monoclinic NbO4Y (P2/c, monoclinic) was studied in GGA-PBEsol, where its aggregate shear-wave velocity VS equals 3.513 km s⁻¹ and its ΘD (elastic) equals 510.8 K. Ga_As× in trigonal ordered GaAs0.5Sb0.5 (P3m1, trigonal) (36-atom simulation cell) was studied in GGA-PBEsol, where its density of states within about 0.4 eV of the Fermi energy equals 0.187 states/eV per atom. hexagonal Ga2GePt6 (P-6, hexagonal) was studied in r²SCAN, where its density of states within about 0.4 eV of the Fermi energy equals 0.401 states/eV per atom. Within r²SCAN, tetragonal CSi4 (I-4m2, tetragonal) is found to have a theoretical energy gap of 0.0 eV. As measured, Si0.8C0.2 (alloy, amorphous) has a band gap of 2.0 eV (film, plasma-deposited from SiH4 and C2H4). Within GGA-PBE, NaFeF3 (Cmcm) is found to have a cell parameter a of 3.151 Å, a b-axis lattice constant of 10.44 Å, a unit-cell parameter c of 7.470 Å, a density of 3.673 g/cm³, a mean NN distance of 2.140 Å and a shortest interatomic distance of 2.062 Å. Experimentally, it has a = 3.138, b = 10.209, c = 7.459 Å (300 K, diffraction, on the paper's own axes). Within vdW-DF-C09, a (010)-oriented orthorhombic GeSiTi surface (Imm2, orthorhombic) (t_film = 8.7 Å) (remark: doubtful: it includes the strain energy of another functional's geometry) is found to have a surface energy γ of 1.9 J/m2. Within GGA-PBE, the (100) surface of TiMoSi2 (Pmn21) (7.9 Å film) is found to have a work function of 4.3 eV. tetragonal Al2Se4Zn (I-4, tetragonal) was studied in GGA-PBE, where its cell parameter a equals 5.627 Å, its unit-cell parameter c equals 10.98 Å, its density equals 4.157 g/cm³, its mean NN distance equals 2.434 Å and its average distance d_avg from Al to the 4 nearest atoms equals 2.425 Å. In experiments on it, a = 5.556, c = 10.89 Å (powder X-ray diffraction) and the density is 4.37 g/cm³ (direct experimental density, not x-ray). monoclinic BaClF2ISr (Pm, monoclinic) was studied in GGA-PBEsol, where its cell parameter a equals 7.998 Å, its b-axis lattice constant equals 4.269 Å, its unit-cell parameter c equals 8.561 Å and its conventional unit cell angle β equals 90.05 deg. Within HSEsol, a (100)-oriented tetragonal AsTa surface (I41md, tetragonal) (t_film = 3.4 Å) is found to have a theoretical energy gap of 0.4 eV. Within GGA-PBEsol, a (100)-oriented marcasite P2Ru surface (t_film = 7.7 Å) is found to have a surface energy γ of 2.7 J/m2. Within GGA-PBE, the (11-20) surface of Pb2TeS (R-3m) (8.7 Å film) is found to have a valence band maximum below the vacuum level of 4.7 eV. A neutral Ta vacancy in WTaS4 (P-6m2) (24-atom cell, from the pure elements) was studied in DFT-LDA (remark: doubtful: it includes the strain energy of another functional's geometry), where its ΔEf equals 5.8 eV. a (010)-oriented monoclinic O2Si surface (Cc, monoclinic) (t_film = 8.7 Å) was studied in HSE06@PBE, where its theoretical smallest valence-to-conduction band gap at the same k-point equals 3.662 eV. Measurements on bulk O2Si (P42/mnm) find an optical gap of 8.75 eV (single crystal, 290 K, optical absorption threshold). V_Zr× in tetragonal ordered Hf0.5Zr0.5O2 (P-4m2, tetragonal) (24-atom simulation cell) was studied in GGA-PBE, where its cell spin magnetic moment equals 4 μB and its maximum spin magnetic moment on a single atom equals 0.574 μB. Sb_Se× (3-fold site) in a sheet of Sb2Se3 (35-atom simulation cell) was studied in GGA-PBEsol, where its geometric thickness (center to center of the outermost atoms) equals 7.228 Å, its mean radial shift ⟨Δr⟩ of the defect's first neighbours (negative if inward) equals -0.080 Å and its maximum host-atom displacement equals 0.097 Å. A sheet of monoclinic GePb2S4Sn (Pm, monoclinic) (layer count 2) was studied in rev-vdW-DF2, where its mean NN distance equals 2.601 Å, its geometric thickness (center to center of the outermost atoms) equals 19.85 Å and its mean interlayer distance equals 11.34 Å. a (110)-oriented tetragonal MgO4W surface (I41/amd, tetragonal) (t_film = 4.8 Å) was studied in PBE0@PBE, where its valence band maximum below the vacuum level equals 9.0 eV. The (010) surface of Rb4PdPtC4 (C2/m) (5.3 Å film) was studied in HSE06@PBE, where its theoretical smallest valence-to-conduction band gap at the same k-point equals 1.460 eV. V_Pb× (site 1 of 2) in rhombohedral CsF6Pb2Tl (R3, rhombohedral) (30-atom supercell, elemental reference states) was studied in GGA-PBE (remark: doubtful), where its ΔEf equals 4.2 eV. As_S (next to 3 Cd and 1 Zn) in trigonal Cd2S2SeZn (P3m1, trigonal) (with 25% arsenic) was studied in RPBE (remark: doubtful), where its cell spin magnetic moment equals 0.184 μB and its maximum spin magnetic moment on a single atom equals 0.146 μB. trigonal Te (P3121) was studied in GGA-PBE, where its theoretical energy gap equals 0.2 eV. When it is measured, the band gap is 0.33 eV. V2Fe2BiAs (P-4m2) was studied in SevenNet-l3i5 (machine-learned potential), where its atomic volume equals 16 Å³ per atom. GaAlSbP (Cm) was studied in PBE+D3(BJ), where its electron effective mass equals 0.10 mₑ.